Calculated properties

SiGeO4 [P1] was studied in DFT-PBEsol, where its volume equals 13 Å³ per atom. GaInSSe [Cm] was studied in r2SCAN-L, where its electron band mass equals 0.29 m_0. Cu2LiNi [P4/mmm] was studied in DFT-r2SCAN, where its ρ_calc equals 7.199 g/cc, its average distance from each atom to its closest neighbor equals 2.495 Å, its average nearest-neighbor distance around Cu (CN = 12) equals 2.505 Å and its average nearest-neighbor distance around Ni (CN = 12) equals 2.505 Å. Ni4O8SiSn [F-43m] (under an applied pressure of 4 GPa) was studied in TM, where its magnetic moment per atom equals 0.6 μB/atom. Within r2SCAN-L, Na2SbSe4Tl [I-42m] (remark: doubtful) is found to have an electron band mass of 3.27 m_0. Within DFT-HSE06, Cu4SSeTe2 [P3m1] ((10-10)-plane biaxial strain: +3%) is found to have a calculated energy gap of 0.0 eV. Within PET-OMAD-S (machine-learned potential), GaTaZr [Imma] is found to have a bulk modulus K of 135 GPa. Within r2SCAN+rVV10, CuPt3 [P6_3/mmc] is found to have a near-Fermi-level density of states (DOS, window half-width ≈ 0.2 eV) of 0.880 states/eV per atom. MoP [P-6m2] was studied in WC, where its near-Fermi-level density of states (DOS, window half-width ≈ 0.2 eV) equals 0.407 states/eV per atom and its average electron speed at the Fermi level equals 6.022 10⁵ m/s. Within PBEsol+SOC, Mg2Sb2Yb [P-3m1] (remark: 4f levels left out) is found to have a calculated energy gap of 0.4 eV. Within DFT-r2SCAN, Al4TaTi [Amm2] is found to have a formation energy per atom of -0.4 eV atom⁻¹. Within r2SCAN0, BrCl2Na3 [P-3m1] is found to have a calculated lowest direct bandgap of 6.650 eV. Nb2Pt [I4/mcm] was studied in DFT-r2SCAN, where its near-Fermi-level density of states (DOS, window half-width ≈ 0.2 eV) equals 0.861 states/eV per atom, its direction-averaged Drude plasma frequency equals 3.556 eV, its intraband plasma frequency ω_p (E ∥ ab) equals 3.437 eV, its Drude ħω_p (c-axis component) equals 3.783 eV, its direction-averaged ρλ equals 13.60 10⁻¹⁶ Ω m² and its ρ_0λ within the basal plane equals 14.41 10⁻¹⁶ Ω m². Within r2SCAN+rVV10, ScBiO2I2 [P4mm] is found to have a formation energy per atom of -2.1 eV atom⁻¹. Pt2Ta [Immm] (under an applied pressure of 12 GPa) was studied in DFT-r2SCAN, where its unit cell dimension a equals 2.788 Å, its length of lattice vector b equals 3.884 Å, its c equals 8.411 Å, its ρ_calc equals 20.82 g/cc, its average distance from each atom to its closest neighbor equals 2.760 Å and its shortest Ta–X distance (X in the first shell) equals 2.760 Å. Within DFT-HSE06, Ru3Zn [P4/mmm] is found to have a bulk modulus K of 250 GPa. AgAlTe2 [I-42d] was studied in PET-OMAD-S (machine-learned potential), where its bulk modulus K equals 47 GPa. NaSbZn [P6_3/mmc] was studied in DFT-r2SCAN, where its wavenumber of the lowest-lying optical phonon at the Brillouin zone centre (negative if imaginary) equals 28.75 cm⁻¹, its mean κ_lat (T = 300 K) equals 1.522 W/(m·K), its 300 K lattice thermal conductivity (LTC) transverse to the c axis equals 2.068 W/(m·K) and its average lattice thermal conductivity of the isotopically pure crystal at room temperature equals 1.536 W/(m·K). In the lab, NaSbZn (P4/nmm) shows a thermal conductivity of 1.5 W/(m K) (polycrystal, 100% dense, 295 K, less the electrons' part, total less Wiedemann-Franz part). Within DFT-HSE06, SSeZn2 [P-4m2] (superlattice with a 4 + 4 repeat) is found to have a calculated energy gap of 2.7 eV. HgSe3Te4Zn6 [R3m] was studied in Stillinger-Weber (force field), where its G_Hill equals 25.10 GPa, its E_Hill equals 66.80 GPa, its C11 equals 107.8 GPa, its C12 equals 52.53 GPa, its C13 equals 43.85 GPa and its C33 equals 97.09 GPa. Within SOGGA, CsF6LiNi [P312] (keeping the CsLiPdF6 lattice) is found to have a calculated energy gap of 1.6 eV. Within r2SCAN0, Mg5S3SeTe [Imm2] is found to have a calculated lowest direct bandgap of 3.826 eV. In3Ru [P4_2/mnm] (+2.4% biaxial strain parallel to (110), zero out-of-plane strain) was studied in PET-OMat-S (machine-learned potential), where its strain energy per atom equals 15.06 meV per atom and its avg. in-plane stress (+ = tension) equals 4.117 GPa. Within DFT-HSE06, AlB3P4 [Cm] ((010)-plane biaxial strain: +0.8%) is found to have a calculated energy gap of 1.2 eV. Within DFT-r2SCAN, Ag2PdY3 [P4/mmm] (under an applied pressure of 0.5 GPa) is found to have a volume of 23 Å³ per atom. Within TASK, MgCN2 [P63/mmc] (-2.4% uniaxial strain along [1-100]) is found to have a calculated energy gap of 5.1 eV. Within DFT (LDA), Sc2Se2Te [Immm] is found to have a bulk modulus K of 49 GPa. Within DFT-r2SCAN, C6CaMgN6O6Sr [R3] is found to have a hole effective mass (harmonic mean over directions) of 2.671 m_0, a highest phonon frequency at q = 0 for the cell used in the calculation of 1576 cm⁻¹ and a mixing energy relative to Ca2MgN6C6O6 and Sr2MgN6C6O6 in the R-3 structure of 2.200 meV per atom. Within DFT-PBEsol, LuHfSbO6 [P312] is found to have a wavenumber of the lowest-lying optical phonon at the Brillouin zone centre (negative if imaginary) of 78.56 cm⁻¹, an orientationally averaged electronic relative permittivity ε_r,∞ of 4.311, a mean long-wavelength refractive index of 2.076 and an optical anisotropy Δn (n_e − n_o) of -0.186. AgAl2CoLa [P4/mmm] was studied in DFT-PBEsol, where its volume equals 20 Å³ per atom. CGe3PbSi3 [Amm2] ((010)-plane biaxial strain: +1.5%) was studied in DFT-PBEsol (remark: without LO-TO splitting), where its highest optical phonon frequency at Γ equals 632 cm⁻¹. Within DFT (LDA), HfRu2As2 [I4/mmm] is found to have a formation energy per atom of -0.3 eV atom⁻¹.